Computed values

Li2BaAsP in I4mm by MS-PBEl => hole effective mass m_h* harmonically averaged over directions 0.462 m₀
Fe6ZnGe in P4/mmm, +0.8% biaxial strain in the (001) plane by DFT (PBEsol) => cell volume per atom 11.6 Å^3/atom
half-Heusler ScAuSn in F-43m, at 6 GPa by DFT (PBEsol) => cell length a 6.304 Å, D_calc 9.560 g/cm³, mean nearest-neighbour distance 2.730 Å, shortest Au–X distance (X in the first shell) 2.730 Å, maximum distance from Au to its first-shell neighbors 2.730 Å, ΔV/V_0 -5.049 %; vs measured: ScAuSn (MgAgAs type, F-43m) at ambient pressure: a = 6.419 Å
V4Co4SiGe3 in P-43m by DFT-LDA => cell volume per atom 13.0 Å^3/atom
CaAg2Ga4 in I4/mmm by HSE06 hybrid DFT => lowest zone-center optical phonon frequency (negative if imaginary) -60.19 cm⁻¹
Ag2YGaSe4 in I-4 by PET-MAD-S 1.6 (machine-learned potential) => formation enthalpy -0.87 eV per atom
rock-salt indium nitride in Fm-3m, -2.4% biaxial strain in the (110) plane, other dimensions held by SOGGA => lowest zone-center optical phonon frequency (negative if imaginary) 315.1 cm⁻¹
BaZn2Ni in R-3m by MACE-MPA-0 (machine-learned potential) => B_0 47 GPa
SrZrSO6 in P312, +1.2% shear strain between [11-20] and [0001] by DFT (PBEsol) (remark: without LO-TO splitting) => highest optical phonon frequency at Γ 738 cm⁻¹
PdSe2 in P21/c, +1% biaxial strain in the (001) plane by r²SCAN+rVV10 => cell volume per atom 22.1 Å^3/atom; vs measured: unstrained PdSe2 (Pbca): volume = 21.20 Å³/atom (diffraction)
Ta4Ge3P in C2 by DFT-LDA => calculated band gap 0.00 eV
VNiSi in C2/m by SevenNet-0 (machine-learned potential) (remark: doubtful: it relaxed to a cell whose proportions differ from the given one's by over 8%) => G_H 44.92 GPa, Hill Young's modulus E_H 123.0 GPa, ν (Hill average) 0.369, speed of sound (longitudinal, polycrystalline) 5.885 km s⁻¹, polycrystalline transverse sound velocity 2.680 km s⁻¹, θ_D^el 390.8 K
Cs5H3F2 in C2/m, -1.2% biaxial strain in the (001) plane by DFT (PBEsol) => cell volume per atom 28.1 Å^3/atom
ScGaAl2N4 in Pmm2 by vdW-DF2 => lowest zone-center optical phonon frequency (negative if imaginary) 154.3 cm⁻¹
Ba2SrS3 in P-3m1 by HSE06 hybrid DFT => calculated minimum direct energy gap 3.458 eV
Cu3Ir4Pb2 in P-3m1 by MS-PBEl => cell volume per atom 15.3 Å^3/atom
SnGe3SeTe3 in R3m by PET-OMAD-S (machine-learned potential) => elastic constant C44 23.57 GPa, ν (Hill average) 0.297, speed of sound (longitudinal, polycrystalline) 3.099 km s⁻¹, polycrystalline transverse sound velocity 1.664 km s⁻¹, θ_D^el 186.6 K
HfZr3Pt2 in P4mm by DFT (PBEsol) => B_0 154 GPa
Zn6InSn in P-6m2 by r2SCAN meta-GGA => formation enthalpy 0.19 eV per atom
In2GaN3 in P-3m1, -2% biaxial strain in the (0001) plane by DFT-LDA => calculated minimum direct energy gap 0.803 eV
LiCuAl2Se4 in I-4 by DD-RSH-CAM => calculated band gap 3.69 eV
YAgGe2S4 in P2/m by PET-OMat-S (machine-learned potential) => B_0 67 GPa
Ba2MgSb2 in P-3m1 by DFT (PBEsol) => cell volume per atom 37.8 Å^3/atom
Mg2STe in R3m by r2SCAN meta-GGA => lowest zone-center optical phonon frequency (negative if imaginary) 31.44 cm⁻¹, relative permittivity ε_r (electronic contribution, averaged over directions) 4.495, zero-frequency electronic refractive index (directional average) 2.120, extraordinary minus ordinary refractive index -0.021
BaNiO3 in P63mc, +2.4% uniaxial strain along [1-100], other dimensions held by HISS+SOC (remark: doubtful: the cells may differ in a second way, such as a distortion that only some of them made, so their differences needn't come from the stated change) => calculated band gap 3.68 eV
Ca4Zn2SbAsBi2 in Cm by PBE0 => calculated band gap 1.35 eV
zinc silicon phosphide (ZnSiP2) in P-4m2 by vdW-DF3-opt2 => cell volume per atom 19.0 Å^3/atom
Ti3Pd5 in P4/mmm, +3% biaxial strain in the (001) plane by HISS => calculated band gap 0.00 eV
Mo6IrCu in Pm-3 by DFT (PBEsol) => near-Fermi-level density of states (DOS, window half-width ≈ 0.2 eV) 1.085 states/eV per atom, G_H 93.27 GPa, Hill Young's modulus E_H 251.8 GPa, elastic constant C11 499.8 GPa, elastic constant C12 169.6 GPa, elastic constant C44 62.39 GPa
BaPbTe2 in R-3m by MS1 => average electron effective mass 0.24 m₀
monoclinic AlNbO4 in C2/m, -1% biaxial strain in the (001) plane by r2SCAN meta-GGA => cell length a 12.01 Å, unit cell dimension b 3.729 Å, cell parameter along the c axis 6.518 Å, D_calc 4.389 g/cm³, mean nearest-neighbour distance 1.847 Å, shortest O–X distance (X in the first shell) 1.793 Å; vs measured: AlNbO4 (C2/m): a = 12.156, b = 3.735, c = 6.489 Å (X-ray powder diffraction, on the paper's own axes)
CdHgMn2Te4 in P3m1 by AM05 (remark: not the ground state) => near-Fermi-level density of states (DOS, window half-width ≈ 0.2 eV) 0.033 states/eV per atom, spin polarisation near the Fermi level 35.41 %, max. atomic spin moment m_s 4.337 μ_B